DFT results

Formula  Space group  Theory  Result  experiment
Ra2LaCu2TaO8  P4/mmm  DFT-r2SCAN  ΔEf -2.6 eV per atom  -
cotunnite strontium fluoride  -  DFT-r2SCAN  bulk elastic modulus 74 GPa  bulk modulus = 74 GPa (powder, diamond-anvil X-ray diffraction)